DFT results

Task: estimate the HSE06@PBE result for Rb₅Cl₃Br₂ [Immm, orthorhombic] (biaxial ε_∥ = -0.5%, (001) plane).
Answer: computed min. direct gap 5.696 eV

Task: estimate the GGA-PBE result for α-quartz SiO₂ (biaxial ε_∥ = -2.4%, (0001) plane) (remark: without LO-TO splitting).
Answer: maximum zone-center phonon frequency (no LO-TO splitting) 1132 cm-1
As measured, unstrained SiO2 (P3221) has a highest zone-centre phonon of 1157 cm⁻¹ (1.5 K, infrared reflectivity fit).

Task: estimate the MACE-MPA-0 (machine-learned potential) result for Al₂CrB₆ [R-3m, rhombohedral].
Answer: Voigt–Reuss–Hill shear modulus 109.8 GPa, E_Hill 291.2 GPa, elastic stiffness c11 503.7 GPa, elastic stiffness c12 207.8 GPa, elastic stiffness c13 157.5 GPa and elastic stiffness c33 458.1 GPa

Q: What does PET-OMat-S (machine-learned potential) give for Al2AsSb [P3m1] (-2% biaxial strain in the (0001) plane) (remark: without LO-TO splitting)?
A: The maximum zone-center phonon frequency (no LO-TO splitting) is 361 cm-1.